Simulation summary

With DFT (LDA), we obtain for Ge8Bi2AsP3 (Pm) a volume of 20 Å³ per atom.
With DFT (PBEsol), we obtain for TaMnRhPt (Pmmm) (spins parallel) a volume of 14 Å³ per atom.
Calculations on MgS (P42/mnm) with hybrid DFT (HSE06) yield a volume of 24 Å³ per atom. Experiment gives MgS (Fm-3m) a volume of 17.61 Å³/atom (diffraction).
With DFT (LDA), we obtain for Sc5Ni (C2/m) (P = 8 GPa) a volume of 18 Å³ per atom.